First-principles data

| crystal | symmetry | case | experimental value | functional | remark | result |
|---|---|---|---|---|---|---|
| S1 Se1 Sn1 | R3m, rhombohedral | constrained to the WSSe lattice | S1 Se1 Sn1 (alloy, P-3m1): band gap 1.59 eV (nanostructure, diffuse reflectance) | rev-vdW-DF2 | - | theoretical band gap 0.0 eV |
| MnFePd3Ni3 | Amm2 | +1.5% biaxial strain in the (001) plane | - | PET-OMat-S (machine-learned potential) | - | strain energy 3.294 meV atom⁻¹; mean in-plane normal stress in the tension-positive convention 2.599 GPa |
| C2 Si1 Sn1 | Pmm2, orthorhombic | - | - | PET-OMAD-S (machine-learned potential) | - | average volume per atom 15 Å3/atom |
| Hf3S4Se2 | P-3m1 | +1% biaxial strain in the (0001) plane | - | PBE+D3(BJ) | - | lattice strain Δd/d_0 of the (0001) planes -0.401 % |
| wurtzite zinc(II) selenide | - | - | ZnSe (F-43m): static permittivity 9.1 (unclamped) | DFT-PBEsol | doubtful | ε(0) 10 |
| Ag3 Cu3 Sn2 | Pmm2, orthorhombic | (001) in-plane biaxial strain of -2% | - | DFT-PBEsol | - | d_max from Ag to its first coordination shell 3.097 Å; lattice strain Δd/d_0 of the (001) planes 3.161 % |
| Br6 Sc1 V1 | P3̄1m, trigonal | - | - | rVV10 | - | total magnetic moment per atom 0.2 μB/atom |
| AlBNP | P3m1 | - | - | optB88-vdW | doubtful: it includes the strain energy of another functional's geometry | heat of formation -0.4 eV per atom |